Computed values

Task: estimate the PBEsol result for rock-salt InN.
Answer: atomic volume 13 A^3/atom
Experimentally, InN (P63mc) has a volume of 15.39 Å³/atom (diffraction).

Task: estimate the AM05 result for ScNbO₄ in P2₁/c, No. 14.
Answer: atomic volume 12 A^3/atom